α-molybdic oxide (Pnma), ε_[100] = -1%, uniaxial / HSE06@PBE / theoretical band gap: 3.36 eV [expt.: unstrained MoO3 (orthorhombic alpha-MoO3, Pnma): band gap = 3.2 eV]